DFT results

LaSiC6 (space group P6/mmm, No. 191) (orbitals: C La Si) was studied in r²SCAN+D4, where its share of Si p in the states at a free layer's Fermi level equals 12 %.

Within DFT (r2SCAN), NpRb2O4 (space group I4/mmm, No. 139) is found to have a largest atomic moment of 0.94 μB, a magnetisation of 0.00 T and a lead of parallel spins over the best other order of -13 meV per magnetic atom.

double perovskite tricalcium tungstate was studied in DFT (r2SCAN), where its volume equals 13 Å³ per atom. Measurements on it find a volume of 12.91 Å³/atom (diffraction).

Hf6FeCa7N14 (space group P-1, No. 2) was studied in DFT (r2SCAN), where its volume equals 13 Å³ per atom.

Within HSEsol, GdIn12Al3F24 (space group Fmmm) is found to have a volume of 19 Å³ per atom.

The (100) surface plane of La2O2(CN2) (lanthanum oxycyanamide) (space group Cmce, No. 64) was studied in HSE06, with the vacuum from r²SCAN, where its ionisation energy by HSE06 at the most stable face equals 7.13 eV and its electron affinity by HSE06 equals 2.29 eV.

The (201) surface plane of AlOsRu6Ti6 (space group C2/m, No. 12) was studied in DFT (r2SCAN), where its work function equals 4.0 eV.

Within DFT (r2SCAN), Pd3Se2 (space group R32) is found to have a volume of 19 Å³ per atom.

CoGaO3 (space group C2/m) was studied in DFT (r2SCAN), where its shear modulus equals 89 GPa and its Young's modulus equals 232 GPa.

NbCaF6 (space group R-3m, No. 166) was studied in DFT (r2SCAN), where its formation energy equals -3.6 eV per atom.

Hf5NaS8 (space group P2/m, No. 10) was studied in DFT (r2SCAN), where its density equals 6.69 g/cm³, its energy above competing phases equals 63 meV/atom, its cohesive energy equals 5.73 eV/atom and its states at Fermi level equals 0.48 per eV per atom.

Within r²SCAN+U, MnSiAs2O6 (space group P21/c, No. 14) is found to have a volume of 16 Å³ per atom.